DFT results

1. MgO4Zn3 [Cm, No. 8], +3% uniaxial strain along [001], other dimensions held: PW91 calculated band gap 1.33 eV [experimental value: MgO4Zn3 (alloy, P63mc): band gap 3.83 eV (film, optical absorption)]
2. TaS2 (tantalum(IV) sulfide), nanosheet: DFT (PBE) (remark: without LO-TO splitting) top optical phonon 365 cm⁻¹
3. AlBN2 [Pmm2, No. 25]: DFT (LDA) (remark: doubtful: it includes the strain energy of another functional's geometry) energy of formation -1.06 eV per atom
4. rock-salt neodymium monosulfide: DFT (PBE) lattice constant a 5.783 Å, density 6.055 g/cm³, mean distance to the nearest neighbour 2.892 Å, shortest distance from S to its first shell of neighbours 2.892 Å, longest distance from S to its first shell of neighbours 2.892 Å [experimental value: a = 5.715 Å (diffraction), density 6.36 g/cm³ (cubic)]
5. BaO9Sr2Zr3 [P4/mmm, No. 123], on the lattice of BaSr2Ti3O9: DFT (PBE) calculated band gap 3.39 eV
6. Ag2S4SnTl2 [Ibam, No. 72]: DFT (PBEsol) hole mass (harmonic mean over directions) 0.865 m_e
7. Mn2NaO8Rh3 [R3m, No. 160]: PBE+U energy of formation -1.56 eV per atom
8. V2Al [P42/mnm]: DFT (PBE) bulk modulus 158 GPa